First-principles data

| Compound | Symmetry | Case | Method | Remark | Highest optical phonon frequency at Γ [cm^-1] | experiment |
|---|---|---|---|---|---|---|
| anatase titanium dioxide | - | - | DFT (PBEsol) | without LO-TO splitting | 620 | highest zone-centre phonon 639 cm⁻¹ (anatase, powder, Raman) |
| calcium fluoride | Fm-3m, no. 225 | at a pressure of 8 GPa | DFT (PBEsol) | without LO-TO splitting | 361 | CaF2 (fluorite, Fm-3m) at ambient pressure: highest zone-centre phonon 320 cm⁻¹ (Raman spectroscopy) |
| Ti2VCN2 | P3m1 | - | DFT (PBEsol) | without LO-TO splitting | 680 | - |
| hexagonal niobium diboride | - | uniaxial strain ε = -1% along [11-20] | PET-MAD-S 1.6 (machine-learned potential) | without LO-TO splitting | 784 | - |
| InSb | F-43m | on the lattice of GaSb | PET-OMAD-S (machine-learned potential) | without LO-TO splitting | 225 | unstrained InSb (zinc blende, F-43m): highest zone-centre phonon 180 cm⁻¹ (Raman spectroscopy) |
| rocksalt titanium carbide | Fm-3m, no. 225 | biaxially strained by +0.8% in the (110) plane | GFN1-xTB (tight binding) | without LO-TO splitting | 380 | - |
| zinc aluminate spinel | Fd-3m, no. 227 | - | DFT (PBEsol) | without LO-TO splitting | 754 | highest zone-centre phonon 758 cm⁻¹ (single crystal, Raman) |
| KYS2 | R-3m, no. 166 | - | DFT (PBEsol) | without LO-TO splitting | 269 | - |
| ZnOsO4 | P2/c, no. 13 | - | DFT (PBEsol) | without LO-TO splitting | 802 | - |
| LaAl2As2 | P-3m1, no. 164 | - | PET-OMat-S (machine-learned potential) | without LO-TO splitting | 287 | - |
| half-Heusler NbCoSb | F-43m, no. 216 | - | PET-OMAD-S (machine-learned potential) | without LO-TO splitting | 223 | - |
| BaS | Fm-3m | on the lattice of PbS | DFT-LDA | without LO-TO splitting | 219 | unstrained BaS (NaCl type, Fm-3m): zone-centre TO phonon 158 cm⁻¹ |
| anti-NiAs-type niobium nitride | - | biaxially strained by +2% in the (0001) plane | DFT (PBEsol) | without LO-TO splitting | 644 | - |
| tantalum monoxide | Pm-3m, no. 221 | - | DFT-LDA | without LO-TO splitting | 549 | - |
| TiNiSn | F-43m | on the lattice of HfNiSn | DFT (PBE) | without LO-TO splitting | 196 | unstrained TiNiSn (F-43m): highest zone-centre phonon 255 cm⁻¹ (Raman spectroscopy) |
| L12 ScAl3 | Pm-3m | - | DFT (PBEsol) | without LO-TO splitting | 338 | - |
| Ag2ZnGe | F-43m | - | PET-OMat-S (machine-learned potential) | without LO-TO splitting | 121 | - |
| rock-salt HfC | Fm-3m | +3% uniaxial strain along [001], other dimensions held | DFT (PBEsol) | without LO-TO splitting | 451 | - |
| In2AlN3 | P-3m1, no. 164 | [0001]–[11-20] shear strain: +1.5% | DFT (PBEsol) | without LO-TO splitting | 606 | - |
| B2NP | P-4m2, no. 115 | - | DFT (PBEsol) | without LO-TO splitting | 975 | - |
| TiTaNb2C4 | I-4m2, no. 119 | - | DFT (PBEsol) | without LO-TO splitting | 662 | - |
| TiNi2Sn | Fm-3m, no. 225 | at a pressure of 4 GPa | PET-OMAD-S (machine-learned potential) | without LO-TO splitting | 222 | - |
| vacancy-ordered double perovskite cesium tellurium chloride | Fm-3m, no. 225 | - | DFT (PBEsol) | without LO-TO splitting | 277 | highest zone-centre phonon 289 cm⁻¹ (single crystal, Raman) |
| LiPtAl2 | Fm-3m, no. 225 | lattice parameters set to LiPtGa2 values | DFT (PBEsol) | without LO-TO splitting | 417 | - |